PBEsol run on HfSiO4 (F-43m), -2.25% biaxial strain in the (001) plane finished: direction-averaged optical dielectric constant = 2.238, static refractive index n(0) averaged over directions = 1.496, linear birefringence (e-ray index minus o-ray index) = 0.027 [observed: unstrained HfSiO4 (phase not stated): electronic permittivity 3.8]
LDA run on AlB3P4 (P-43m) (remark: doubtful) finished: direction-averaged optical dielectric constant = 9.978
PBEsol run on NaCl-type LiI finished: direction-averaged optical dielectric constant = 4.349, static refractive index n(0) averaged over directions = 2.086, linear birefringence (e-ray index minus o-ray index) = 0.000 [observed: electronic permittivity 3.8 (tabulated), refractive index 1.955 (NaCl type, at 589 nm, 291 K)]
LDA run on WS2 (P63/mmc) finished: direction-averaged optical dielectric constant = 11.87 [observed: WS2 (3R, R3m): electronic permittivity 6.8 (along c, from reflectance at 0.83 um, at liquid-nitrogen temperature)]
PBEsol run on Ag5PS4I2 (Amm2) (remark: doubtful) finished: direction-averaged optical dielectric constant = 7.841, static refractive index n(0) averaged over directions = 2.800
PBEsol run on CsBr (Fm-3m), on the lattice of CsCl finished: direction-averaged optical dielectric constant = 2.870, static refractive index n(0) averaged over directions = 1.694, linear birefringence (e-ray index minus o-ray index) = 0.000 [observed: unstrained CsBr (Pm-3m): electronic permittivity 2.83 (low temperature), refractive index 1.66 (mid-IR optics)]
PBEsol run on wurtzite BeO, +3.6% biaxial strain in the (0001) plane finished: direction-averaged optical dielectric constant = 3.142 [observed: unstrained BeO (P63mc): electronic permittivity 2.9 (square of refractive index)]
PBEsol run on ZnCdTe2 (P3m1) (remark: doubtful) finished: direction-averaged optical dielectric constant = 9.015, static refractive index n(0) averaged over directions = 3.002